DFT results

## Mg3LaAl8 (space group P3m1)
r²SCAN results
electron-phonon resistivity at 300 K: 22.0 μΩ·cm

## NaFeO3 (space group R-3c)
CHGNet 0.3.0 (machine-learned potential) results
remark: not the ground state
min. optical phonon freq. at Γ (imag. as negative): 38.47 cm-1

## Sn2GeSi (space group Pmm2), under 1 GPa
PBEsol results
electronic DOS in a window of about ±0.2 eV centered on the Fermi energy: 0.066 states/eV per atom

## NaBrCl2 (space group R-3m)
LDA results
calculated smallest valence-to-conduction band gap at the same k-point: 2.329 eV

## SrZrSi2O7 (space group C2), -1% biaxial strain in the (001) plane
HSE06 results
calculated Eg: 6.55 eV

## Mg4AlGa3As4O4 (space group P1)
optPBE-vdW results
enthalpy of formation: -1.43 eV/atom

## GaAlN2 (space group Cm)
PET-MAD-S 1.6 (machine-learned potential) results
cell volume per atom: 10.9 Å³/atom

## La3Tl2 (space group Immm)
PBEsol results
electronic DOS in a window of about ±0.4 eV centered on the Fermi energy: 1.046 states/eV per atom
Γ-point frequency of the computational cell's topmost phonon branch: 117.4 cm-1

## rutile vanadium dioxide
PBEsol results
remark: without LO-TO splitting
highest-frequency Γ mode without LO–TO splitting: 696 cm-1
experimental value: VO2 (low-temperature phase, P21/c): highest zone-centre phonon = 710 cm⁻¹ (infrared-active, E perpendicular to a_m, infrared spectroscopy)

## TaTiMn4 (space group F-43m)
WC results
electronic DOS in a window of about ±0.2 eV centered on the Fermi energy: 1.547 states/eV per atom
DOS spin polarization near EF: -2.73 %
largest local spin magnetic moment μ_spin: 0.331 μB

## B2 ruthenium aluminide, uniaxially strained by -4.5% along [111]
WC results
basal-plane ρλ: 5.553 10⁻¹⁶ Ω m²
bulk resistivity × MFP, c direction: 5.517 10⁻¹⁶ Ω m²

## NaBaAgHfSe4 (space group I-4)
PBEsol results
cell volume per atom: 28.1 Å³/atom

## Si6CSn4Ge (space group P1)
PET-OMAD-S (machine-learned potential) results
G_Hill: 36.65 GPa
Young's modulus (Voigt–Reuss–Hill average): 94.45 GPa
Γ-point frequency of the computational cell's topmost phonon branch: 630.8 cm-1
energy relative to the composition-weighted average of Si6CGe5 and Si6CSn5 in their C2 forms: 17.89 meV atom⁻¹
Poisson's ratio (Hill): 0.288
isotropic aggregate VP: 5.205 km s⁻¹

## zirconium nickel tin (space group P6_3mc)
MACE-MPA-0 (machine-learned potential) results
min. optical phonon freq. at Γ (imag. as negative): 111.2 cm-1

## cubic double perovskite strontium aluminum niobate
HSE06 results
lattice parameter along the a axis: 7.772 Å
ρ: 5.533 g cm⁻³
mean nearest-neighbour (NN) spacing: 2.087 Å
d_min(Nb–first shell): 1.971 Å
longest Nb bond length in the first coordination shell: 1.971 Å
experimental value: a = 7.779 Å (295 K, X-ray powder diffraction)

## WCoAl5 (space group P4/mmm)
PET-OMat-S (machine-learned potential) results
enthalpy of formation: -0.18 eV/atom

## BeAg2TiSe4 (space group I-42m)
r2SCAN+D3(BJ) results
remark: doubtful
static dielectric constant ε0: 12.1

## RbAcTe2 (space group P6_3/mmc)
r2SCAN+D4 results
enthalpy of formation: -1.76 eV/atom

## LiYSe2 (space group I41/amd)
r²SCAN results
cell volume per atom: 23.3 Å³/atom

## Mg4SeTe3 (space group R3m)
PBEsol results
static dielectric constant ε0: 7.9

## ScIr2Ga (space group Fm-3m)
PBEsol results
remark: without LO-TO splitting
highest-frequency Γ mode without LO–TO splitting: 289 cm-1

## CsCl3 (space group R-3m)
r²SCAN results
electron band mass: 2.38 mₑ

## MnFe2Si (space group Fm-3m)
MS0 results
calculated Eg: 0.00 eV

## Ca2AuAs (space group Fm-3m)
PET-OMat-S (machine-learned potential) results
cell volume per atom: 24.2 Å³/atom